Computed values

Cr3Co3Ir2 in P-6m2, (0001)-plane biaxial strain: -0.8% by DFT (LDA) -> ε⊥ (normal to the (0001) plane) 0.513 %
sodium lanthanum titanate (NaLaTi2O6) in P4/mmm by DFT (LDA) -> volume 11 Å³/atom
InGa5N6 in Cm, (001)-plane biaxial strain: +0.5% by DFT-PBEsol -> harmonic average of the effective mass of holes over crystal directions 0.386 mₑ, E_strain 0.542 meV/atom, average in-plane normal stress (+ tensile, − compressive) 1.529 GPa
TiMoCo6 in P-6m2, (0001)-plane biaxial strain: -2.4% by DFT-r2SCAN -> volume 11 Å³/atom
ordered Zr0.5Ti0.5N in R-3m by LAK (remark: doubtful: it includes the strain energy of another functional's geometry) -> ΔHf -1.8 eV per atom
CrMoO6 in Pm by DFT-r2SCAN (remark: doubtful) -> conduction-band effective mass 1.45 mₑ
Ruddlesden-Popper Sr2SnO4 in I4/mmm, -2% biaxial strain in the (001) plane by CHGNet 0.3.0 (machine-learned potential) -> volume 15 Å³/atom
Ti5MoN6 in C2/m, under uniaxial strain of -1.2% in the [001] direction by DFT-PBEsol -> density of electronic states g(E) within roughly 0.4 eV on either side of the Fermi level 0.432 states/eV per atom, E_strain 1.884 meV/atom, uniaxial stress σ (positive in tension) -5.139 GPa
Y2SiGeO7 in Cm, -3% uniaxial strain along [010] by GLLB-SC -> theoretical bandgap energy 8.0 eV
MnCo3 in C2/m by PET-OMat-S (machine-learned potential) -> bulk modulus B 132 GPa
NbAs in I41md, -1% biaxial strain in the (110) plane by DFT (LDA) -> theoretical bandgap energy 0.0 eV [experiment: unstrained NbAs (I41md): band gap = 0 eV (a metal, no gap)]
half-Heusler HfNiSi, under uniaxial strain of +0.75% in the [001] direction by DFT-PBEsol (remark: without LO-TO splitting) -> highest optical phonon frequency at Γ 311 cm-1
ScCu2InO4 in C2/m by DFT (LDA) (remark: doubtful) -> harmonic average of the effective mass of holes over crystal directions 3.547 mₑ
ordered NiAs0.5Sb0.5 in P-6m2, under 4 GPa by SCAN -> volume 15 Å³/atom
CuPt-ordered In2PAs in R3m by PET-MAD-S 1.6+D3(BJ) (machine-learned potential) (remark: without LO-TO splitting) -> highest optical phonon frequency at Γ 304 cm-1
LiAg3I4 in C2/m by mBJ (remark: doubtful) -> harmonic average of the effective mass of holes over crystal directions 0.684 mₑ
ordered Ta0.75Nb0.25C in Pmm2, cell parameters taken from Ta3NbN4 by DFT-PBE -> ⟨dNN⟩ 2.234 Å, average distance from the C site to its 6 nearest neighbors 2.236 Å
LaY3O6 in Cm, +1.6% strain along [001], no Poisson relaxation by DFT (LDA) (remark: doubtful) -> harmonic average of the effective mass of holes over crystal directions 1.016 mₑ
ordered Sn0.5Si2.5Ge2C in Pm by LAK (remark: doubtful: it includes the strain energy of another functional's geometry) -> ΔHf 0.4 eV per atom
hexagonal titanium diboride, under 4 GPa by DFT-PBEsol -> lattice parameter a 3.005 Å, c-axis lattice parameter 3.166 Å, calculated density 4.661 g cm⁻³, ⟨dNN⟩ 1.940 Å, shortest B nearest-neighbour distance 1.735 Å, longest B bond length in the first coordination shell 1.735 Å [experiment: TiB2 (P6/mmm) at ambient pressure: a = 3.028, c = 3.228 Å; TiB2 (hexagonal, hP3, P6/mmm) at ambient pressure: density = 4.5 g/cm³]
Sr2ScNbO6 in C2/c by DFT-PBEsol -> average distance from the Nb site to its 6 nearest neighbors 1.984 Å
Cd2HfSnO6 in R3 by WC -> volume 13 Å³/atom
AlIn2N3 in Cc by DFT-HSE06 -> theoretical Eg^dir 1.790 eV
Sc2InN3 in P-3m1, (10-10)-plane biaxial strain: +2% by PET-OMAD-S (machine-learned potential) -> E_strain 10.96 meV/atom, average in-plane normal stress (+ tensile, − compressive) 7.338 GPa
Mn2Rh2SbBi3 in Pm by RPBE -> net magnetization 0.0 μB/atom
Mn2FeNi in P4/mmm, under uniaxial strain of -2.25% in the [110] direction by DFT-PBE -> net magnetization 1.9 μB/atom
SbAlP2 in R3m by PBE+D3 -> theoretical bandgap energy 0.0 eV
zinc sulfide (ZnS) in P63/mmc by DFT-PBEsol -> theoretical Eg^dir 1.751 eV [experiment: ZnS (sphalerite, F-43m): band gap = 3.6 eV]
1T-tin diselenide in P-3m1, under uniaxial strain of -2.25% in the [1-100] direction by PBE+D3(BJ) (remark: without LO-TO splitting) -> highest optical phonon frequency at Γ 245 cm-1
hcp magnesium in P63/mmc, +2.25% strain along [11-20], no Poisson relaxation by MACE-MPA-0 (machine-learned potential) -> E_strain 2.054 meV/atom, uniaxial stress σ (positive in tension) 1.233 GPa
Au3PdSn4 in P2/m, -1% uniaxial strain along [100] by DFT-PBE -> lattice parameter a 5.642 Å, cell parameter along the b axis 4.328 Å, c-axis lattice parameter 7.502 Å, calculated density 10.63 g cm⁻³, ⟨dNN⟩ 2.811 Å, shortest Au nearest-neighbour distance 2.821 Å
ScInAl2O6 in P-3m1 by DFT-PBEsol (remark: without LO-TO splitting) -> highest optical phonon frequency at Γ 774 cm-1